WC run on monoclinic intermetallic FeCoNi [P2/m], +1.6% uniaxial strain along [001] finished: total magnetic moment per atom = 1.6 μB per atom [experimental value: unstrained Fe0.333Co0.333Ni0.333 (alloy, Fm-3m): saturation moment per atom = 1.702 μB (5 K, SQUID magnetometry)]
MACE-MPA-0 (machine-learned potential) run on monoclinic sodium indium chromium oxide (Na2InCrO4) [C2/m], +0.75% biaxial strain in the (001) plane finished: volume per atom = 12 Å³ per atom
PET-OMat-S (machine-learned potential) run on MoS2 (molybdenum disulfide), two-dimensional structure, +1.2% biaxial strain in its plane finished: wavenumber of the lowest-lying optical phonon at the Brillouin zone centre (negative if imaginary) = 270.2 cm⁻¹
PET-OMat-S (machine-learned potential) run on NiAs-type molybdenum mononitride [P63/mmc], at 5 GPa finished: volume per atom = 10 Å³ per atom [experimental value: MoN (P63mc) at ambient pressure: volume = 10.01 Å³/atom (diffraction)]
GFN1-xTB (tight binding) run on monoclinic ordered Hf0.25Ti0.75O2 [Cm], +6.75% shear strain between [100] and [010] finished: strain-induced change in total energy = 5.635 meV/atom, shear stress σs = 2.423 GPa
PBEsol run on orthorhombic AgSeVO5 [Pbcm], +1.5% biaxial strain in the (100) plane, other dimensions held (remark: doubtful) finished: electron effective mass = 0.88 m₀
PBE run on rhombohedral Sc2O3 (scandium oxide) [R3m], -2.4% uniaxial strain along [11-20] finished: electron effective mass = 0.88 m₀
PBEsol run on PbBeS2 [P3m1] (remark: doubtful) finished: direction-averaged hole mass mh (harmonic mean) = 0.541 m₀
PET-OMAD-S (machine-learned potential) run on trigonal CdHgSSe [P3m1] finished: volume per atom = 27 Å³ per atom
rev-vdW-DF2 run on GeSi4C4Sn [P3m1] (remark: doubtful) finished: density of states within about 0.2 eV of the Fermi energy = 0.190 states/eV per atom
PET-MAD-S 1.6+D3(BJ) (machine-learned potential) run on rhombohedral CuHFCl [R3m], -1% biaxial strain in the (0001) plane finished: volume per atom = 17 Å³ per atom
GFN1-xTB (tight binding) run on NbMoS3Se, sheet, +1% biaxial strain in its plane finished: density of states within about 0.2 eV of the Fermi energy = 0.897 states/eV per atom, strain-induced change in total energy = 2.157 meV/atom, mean normal membrane stress (tension positive) = 0.788 N/m
LDA run on MnRu3Pt2Pd2 [Pmmm] (remark: not the ground state) finished: calculated band-gap energy = 0.0 eV
r2SCAN+D3(BJ) run on Rb3Na2Br5 [I4/mmm], +4.5% biaxial strain in the (001) plane, other dimensions held finished: electron effective mass = 0.40 m₀
SevenNet-l3i5 (machine-learned potential) run on rhombohedral titanium indium oxide (TiInO3) [R3c] finished: compression modulus = 88 GPa
MACE-MPA-0 (machine-learned potential) run on monoclinic intermetallic Ru2Co4NiPt [P2/m], +3% biaxial strain in the (010) plane, other dimensions held finished: strain-induced change in total energy = 32.13 meV/atom, avg. in-plane stress (+ = tension) = 12.72 GPa